Computed values

Compound	Symmetry	System	Theory	ΔHf [eV per atom]	lab value
iron diarsenide	Pnnm	-	r²SCAN	-0.13	formation enthalpy = -86 kJ/mol (powder, high-temperature calorimetry by Stolyarova)
Al2PdMg	Cmcm	spin polarization neglected	r²SCAN	-0.54	-
In6MgSr	Fm-3m	-	r²SCAN	-0.20	-
In3MgAsTe4	Cm	-	GGA-PBE	-0.40	-